crystal  space group  case  method  remark  result  observed
pyrite-type silicon diphosphide  -  -  BEEF-vdW  -  lattice parameter a 5.737 Å  a = 5.704 Å (cubic pyrite-type, powder X-ray diffraction)
franklinite (zinc ferrite)  -  on the r2SCAN+U structure  r2SCANh  -  calculated band-gap energy 2.29 eV  band gap 1.9 eV (approximate value)
cementite (iron carbide)  Pnma  -  RPBE  -  spin magnetic moment μ$_S$ on the iron atom 1.96 μ_B  -
B2 AgMg  Pm$\bar{3}$m  -  AM05  -  isotropic modulus of rigidity 31.1 GPa; polycrystalline Young's modulus E 81.4 GPa; ν$_{iso}$ 0.309; elastic stiffness coefficient c$_{11}$ 88.1 GPa; elastic stiffness coefficient c$_{12}$ 62.3 GPa; elastic stiffness coefficient c$_{13}$ 62.3 GPa  C11 83.8 GPa (beta', single crystal, 300 K), C12 56.4 GPa (at 300 K, by ultrasonic pulse-echo, on a single crystal)
EuMnO3  Pnma  -  r2SCAN meta-GGA  -  crystal cohesive energy 5.55 eV per atom  -
szomolnokite (FeSO$_4$·H$_2$O)  C2/c  -  GGA-PBE  in its own antiferromagnetic order  magnetic moment 0.00 μ_B/atom  -
rhombohedral gallium fluoride  -  -  rVV10  -  calculated band-gap energy 4.57 eV  band gap 9.6 eV (rhombohedral)
Ni$_{13}$Nd$_3$B$_2$  P6/mmm  -  BEEF-vdW  -  formation energy -0.37 eV per atom  -
L10 RhTi  -  -  r2SCAN meta-GGA  -  spin magnetic moment μ$_S$ on the titanium atom 0.28 μ_B  -
Ni2TiAl  Fm-3m  -  r2SCANh  -  magnetic moment 0.15 μ_B/atom  -
Cs2Ba3(P2O7)2  P212121  on the r2SCAN structure  HSE06 with spin-orbit coupling  -  calculated minimum direct energy gap 6.59 eV  -
hexagonal InGaO3  P63/mmc  -  optB86b-vdW  -  lattice parameter a 3.343 Å; unit-cell edge length c 12.136 Å  a = 3.31, c = 12.039 Å (database record of J. Inorg. Nucl. Chem. 30)
T′-phase neodymium cuprate  -  -  revPBE+D3  -  cell volume per atom 13.7 Å³ per atom  volume 13.53 Å³/atom (diffraction)
Zn$_2$Ca  Imma  -  HSE06 hybrid DFT  -  isotropic modulus of rigidity 25.5 GPa; polycrystalline Young's modulus E 64.0 GPa; ν$_{iso}$ 0.252; elastic stiffness coefficient c$_{11}$ 104 GPa; elastic stiffness coefficient c$_{12}$ 11.2 GPa; elastic stiffness coefficient c$_{13}$ 29.6 GPa  -
BiSbTeSe$_2$  R3m  -  HSE06+D3  -  cell volume per atom 27.8 Å³ per atom  -
EuMg2Sb2  P-3m1  -  revPBE  -  magnetic moment 1.40 μ_B/atom  saturation moment per atom 1.4 μB (trigonal CaAl2Si2-type, single crystal, in a saturating field, 1.8 K, isothermal magnetization up to 5.5 T)